DFT-PBE predicts that substitutional vanadium on the Sb site in TaSbO₅ in Amm2, No. 38 (site fraction 1/4) has a length of lattice vector a of 3.848 angstrom, a b of 3.864 angstrom, a length of lattice vector c of 13.07 angstrom, an average bond length at the dopant site (6 nearest neighbors) of 1.944 angstrom and a change in cell volume per atom of -1.807 %. DFT-r2SCAN gives substitutional Al on the Ge site (6-fold site) in ordered Ge₁.₅Si₁.₅N₄ in Imm2, No. 44 (site fraction 1/6) a length of lattice vector a of 5.651 angstrom, a b of 5.600 angstrom, a length of lattice vector c of 7.990 angstrom, an average bond length at the dopant site (6 nearest neighbors) of 1.966 angstrom and a change in cell volume per atom of -0.477 %. DFT-PBEsol gives substitutional In on the Si site in ordered Si₀.₁₂₅Ge₀.₈₇₅ in P3m1, No. 156 (site fraction 1/4) a length of lattice vector a of 4.007 angstrom, a length of lattice vector c of 13.18 angstrom, an average bond length at the dopant site (4 nearest neighbors) of 2.557 angstrom and a change in cell volume per atom of 1.692 %. DFT (LDA) gives zinc-blende CdSe in F-43m a length of lattice vector a of 5.998 angstrom. Measurements on it find a = 6.078 Å (zincblende, 300 K). DFT-PBEsol predicts that substitutional In on the Cd site (next to 6 Cd, 1 Ge and 1 Si) in Cd₆Ca₂SiGe in P4mm, No. 99 (dopant: In, 8.33%) has a length of lattice vector a of 6.163 angstrom, a length of lattice vector c of 6.014 angstrom, an average bond length at the dopant site (8 nearest neighbors) of 2.965 angstrom and a change in cell volume per atom of 0.427 %. DFT-r2SCAN predicts that CuAg in R3̄m, No. 166 has a length of lattice vector a of 2.776 angstrom, a length of lattice vector c of 13.11 angstrom, a volumetric mass density of 9.764 g/cm3, an average nearest-neighbour interatomic distance of 2.709 angstrom and a minimum atomic pair distance r_min of 2.709 angstrom. Measurements on CuAg (amorphous) find a density of 9.75 g/cm³ (metallic glass). DFT-PBEsol gives Ga₃PAsSb in P3m1, No. 156 a length of lattice vector a of 4.057 angstrom, a length of lattice vector c of 9.965 angstrom, a volumetric mass density of 5.105 g/cm3, an average nearest-neighbour interatomic distance of 2.434 angstrom and a minimum atomic pair distance r_min of 2.363 angstrom. DFT-PBEsol gives SnSi2Ge3 in Imm2 a length of lattice vector a of 4.043 angstrom, a b of 12.12 angstrom, a length of lattice vector c of 5.725 angstrom, a volumetric mass density of 4.652 g/cm3, an average nearest-neighbour interatomic distance of 2.429 angstrom and a d_min (non-H atoms only) of 2.394 angstrom. DFT-PBEsol predicts that Al₅Ga in C2/m, No. 12 has a length of lattice vector a of 12.41 angstrom, a b of 2.911 angstrom, a length of lattice vector c of 5.613 angstrom, a volumetric mass density of 3.445 g/cm3, an average nearest-neighbour interatomic distance of 2.797 angstrom and a conventional-cell β of 103.4 deg. PBE+D3(BJ) gives substitutional As on the S site (next to 3 Ta) in WTaS₄ in P6̄m2, No. 187 (site fraction 1/16) a length of lattice vector a of 3.219 angstrom, a length of lattice vector c of 12.14 angstrom, an average bond length at the dopant site (3 nearest neighbors) of 2.638 angstrom and a change in cell volume per atom of 0.404 %. DFT-r2SCAN predicts that VWO₄ in P2₁, No. 4 has a length of lattice vector a of 5.479 angstrom, a b of 4.746 angstrom, a length of lattice vector c of 5.510 angstrom, a volumetric mass density of 7.919 g/cm3, an average nearest-neighbour interatomic distance of 1.926 angstrom and a conventional-cell β of 119.0 deg. DFT-PBEsol gives Cu₉NiPt₂ in P4/mmm, No. 123 a length of lattice vector a of 3.643 angstrom and a length of lattice vector c of 10.79 angstrom. DFT-PBE predicts that substitutional Bi on the Ni site in nickel sulphide (NiS) in R3̄m, No. 166 (site fraction 1/14) has a length of lattice vector a of 3.509 angstrom, a length of lattice vector c of 7.996 angstrom, an average bond length at the dopant site (6 nearest neighbors) of 2.817 angstrom and a change in cell volume per atom of 6.508 %. DFT-PBEsol gives Rh₃Si₂ in P3̄m1, No. 164 a length of lattice vector a of 3.968 angstrom and a length of lattice vector c of 5.072 angstrom. DFT-PBE gives Cu in Fm-3m a length of lattice vector a of 3.633 angstrom. Experimentally, Cu (Fm-3m) has a = 3.61 Å (cubic). DFT-r2SCAN predicts that substitutional Si on the Al site in AlYPAs in Pmm2, No. 25 (dopant: Si, 10%) has a length of lattice vector a of 4.073 angstrom, a b of 4.140 angstrom, a length of lattice vector c of 6.289 angstrom, an average bond length at the dopant site (4 nearest neighbors) of 2.349 angstrom and a change in cell volume per atom of -0.837 %. DFT-PBEsol predicts that CdPtY in I4mm, No. 107 has a length of lattice vector a of 3.653 angstrom, a length of lattice vector c of 9.177 angstrom, a volumetric mass density of 10.75 g/cm3, an average nearest-neighbour interatomic distance of 2.906 angstrom and a minimum atomic pair distance r_min of 2.896 angstrom. DFT-r2SCAN gives BaSrTi2O6 in Amm2 a length of lattice vector a of 7.891 angstrom, a b of 5.613 angstrom and a length of lattice vector c of 5.625 angstrom. DFT-PBEsol gives SnCaSr in Pnma, No. 62 a length of lattice vector a of 8.303 angstrom, a b of 5.132 angstrom, a length of lattice vector c of 9.517 angstrom, a volumetric mass density of 4.036 g/cm3, an average nearest-neighbour interatomic distance of 3.254 angstrom and a minimum atomic pair distance r_min of 3.162 angstrom. In the lab, it shows a = 8.421, b = 5.168, c = 9.685 Å (single crystal, single-crystal X-ray diffraction, on the paper's own axes). DFT (LDA) predicts that substitutional Bi on the Sn site in SnCdZr₄C₂ in P6̄m2, No. 187 (site fraction 1/4) has a length of lattice vector a of 3.314 angstrom, a length of lattice vector c of 14.67 angstrom, an average bond length at the dopant site (12 nearest neighbors) of 3.197 angstrom and a change in cell volume per atom of 0.387 %. DFT-r2SCAN gives substitutional Cl on the Br site in Cu₂SeBr in R3m, No. 160 (dopant: Cl, 25%) a length of lattice vector a of 3.863 angstrom, a length of lattice vector c of 19.68 angstrom, an average bond length at the dopant site (4 nearest neighbors) of 2.413 angstrom and a change in cell volume per atom of -1.764 %. DFT-PBE gives Ag3Cu3N2 in P-4m2 a length of lattice vector a of 4.094 angstrom and a length of lattice vector c of 8.156 angstrom. DFT-PBE predicts that Au substituting for Ru in RuCoNi in P3m1 (11.1% Au) has a length of lattice vector a of 2.609 angstrom, a length of lattice vector c of 6.222 angstrom, an average bond length at the dopant site (12 nearest neighbors) of 2.646 angstrom and a change in cell volume per atom of 1.499 %. DFT-PBE gives NiCo₂Fe₃ in Cmmm, No. 65 a length of lattice vector a of 3.896 angstrom, a b of 11.70 angstrom, a length of lattice vector c of 3.022 angstrom, a volumetric mass density of 8.299 g/cm3, an average nearest-neighbour interatomic distance of 2.455 angstrom and a minimum atomic pair distance r_min of 2.445 angstrom.